First-principles data

Task: estimate the HSE06 with independent particles, at long wavelengths result for monoclinic LuLi₃At₆ (C2/m, monoclinic) (wavelength: 193).
Answer: zero-frequency refractive index n(0) from HSE06 bands in the IPA 2.19 and HSE06 independent-particle birefringence in the long-wavelength limit 0.019

Q: What does HSE06 with independent particles, at long wavelengths give for orthorhombic PdMnO₄ (P2₁2₁2, orthorhombic) (wavelength: 193)?
A: The zero-frequency refractive index n(0) from HSE06 bands in the IPA is 2.89 and the HSE06 independent-particle birefringence in the long-wavelength limit is 0.105.

Task: estimate the HSE06 with independent particles, at long wavelengths result for anti-bixbyite magnesium nitride (wavelength: 589).
Answer: zero-frequency refractive index n(0) from HSE06 bands in the IPA 2.10 and HSE06 independent-particle birefringence in the long-wavelength limit 0.000
When Mg3N2 (Ia-3) is measured, the refractive index is 2.3 (film, at 886 nm, spectroscopic ellipsometry).

Task: estimate the HSE06 with independent particles, at long wavelengths result for tetragonal Ga₄CuAs₃Se₂ (I-4m2, tetragonal) (wavelength: 248).
Answer: zero-frequency refractive index n(0) from HSE06 bands in the IPA 2.95 and HSE06 independent-particle birefringence in the long-wavelength limit 0.023

Task: estimate the HSE06 with independent particles, at long wavelengths result for Pb4CuSe4Br (P3m1) (wavelength: 248).
Answer: zero-frequency refractive index n(0) from HSE06 bands in the IPA 3.40 and HSE06 independent-particle birefringence in the long-wavelength limit 0.123

Q: What does HSE06 with independent particles, at long wavelengths give for tetragonal scandium niobate (ScNbO₄) (I4₁, tetragonal) (wavelength: 193)?
A: The zero-frequency refractive index n(0) from HSE06 bands in the IPA is 2.11 and the HSE06 independent-particle birefringence in the long-wavelength limit is 0.128.

Q: What does HSE06 with independent particles, at long wavelengths give for monoclinic Hg₅MgS₆ (C2, monoclinic) (wavelength: 193)?
A: The zero-frequency refractive index n(0) from HSE06 bands in the IPA is 2.39 and the HSE06 independent-particle birefringence in the long-wavelength limit is 0.259.

Q: What does HSE06 with independent particles, at long wavelengths give for GeSe (Cmc21) (wavelength: 2000)?
A: The zero-frequency refractive index n(0) from HSE06 bands in the IPA is 4.46 and the HSE06 independent-particle birefringence in the long-wavelength limit is 0.804.
In the lab, GeSe (Pnma) shows a refractive index of 4.25 (at 589 nm).

Q: What does HSE06 with independent particles, at long wavelengths give for spinel Rh₂MgO₄ (wavelength: 193)?
A: The zero-frequency refractive index n(0) from HSE06 bands in the IPA is 2.23 and the HSE06 independent-particle birefringence in the long-wavelength limit is 0.000.

Q: What does HSE06 with independent particles, at long wavelengths give for rhombohedral RuSi₇ (R-3, rhombohedral) (wavelength: 193)?
A: The zero-frequency refractive index n(0) from HSE06 bands in the IPA is 4.75 and the HSE06 independent-particle birefringence in the long-wavelength limit is 0.042.

Task: estimate the HSE06 with independent particles, at long wavelengths result for monoclinic CdHg₂S₃ (C2, monoclinic) (wavelength: 193).
Answer: zero-frequency refractive index n(0) from HSE06 bands in the IPA 2.39 and HSE06 independent-particle birefringence in the long-wavelength limit 0.256

Q: What does HSE06 with independent particles, at long wavelengths give for Bi2CrRhO6 (R3) (wavelength: 193)?
A: The zero-frequency refractive index n(0) from HSE06 bands in the IPA is 2.51 and the HSE06 independent-particle birefringence in the long-wavelength limit is 0.051.